crystal; symmetry; case; theory; remark; magnetization M [μB/atom]; measured
Y5CoPd4; P4/mmm; fixed Y5CoAg4 cell; hybrid DFT (HSE06); -; 0.08; -
Mn2RuIn; F-43m; -; DFT-PBEsol; -; 0.26; -
Mg2Al2MnS6; C2/m; -; DFT-PBEsol; -; 0.45; -
TaIrCo4; F-43m; -; DFT (r2SCAN); -; 1.25; -
CoIrPt2Cu2; C2/m; -; DFT (LDA); -; 0.40; -
RbCoGaF6; P312; -; DFT-PBEsol; -; 0.33; -
PtNi; R-3m; spins ferromagnetic; BEEF-vdW; -; 0.48; Ni0.5Pt0.5 (alloy, Fm-3m): saturation moment per atom 0.22 μB (average moment per atom)
Fe7Cu; Fm-3m; -; HSE12s; -; 2.74; -
Fe2PtAl3; P4/mmm; -; r2SCAN+rVV10; -; 0.05; -
Sr2V2O5; Pmmm; -; optPBE-vdW; -; 0.17; -
MnFe; P6mm; -; EV93; -; 3.00; -
EuAuTeF; P4/nmm; -; hybrid DFT (HSE06); -; 1.75; -
CoFe2; Cmcm; -; PBEsol+SOC; doubtful; 0.73; -
TiFePtNi; P4mm; -; DFT-PBEsol; -; 0.65; -
TaNbRuCo3; R3m; +2.4% biaxial strain in the (11-20) plane; DFT (r2SCAN); -; 0.84; -
WCo2Pt; I-4m2; spins ferromagnetic; DFT (r2SCAN); -; 0.60; -
FeCdIn5; Ama2; -; DFT (r2SCAN); -; 0.37; -
Co4Pd3Ir; Immm; -; DFT (r2SCAN); -; 1.21; -
LaMnNP; P4/nmm; +3% biaxial strain in the (001) plane, other dimensions held; DFT (LDA); -; 0.08; -
HfTiVSe6; Cm; +3% [010] uniaxial strain, lateral dimensions fixed; BEEF-vdW; -; 0.13; -
MgCo2; Fd-3m; AFM ↑↑↓↓; PBEsol+SOC; -; 0.00; -
MoCoSi; F-43m; -; DFT-PBEsol; -; 0.18; -
CsErO2; R-3m; -; TASK; -; 0.75; -
triple perovskite Ba3NiNb2O9; -; -0.75% uniaxial deformation along [11-20]; hybrid DFT (HSE06); -; 0.13; unstrained Ba3NiNb2O9 (P-3m1): saturation moment per atom 0.1467 μB (polycrystal, in a saturating field, 1.4 K, high-field DC magnetization)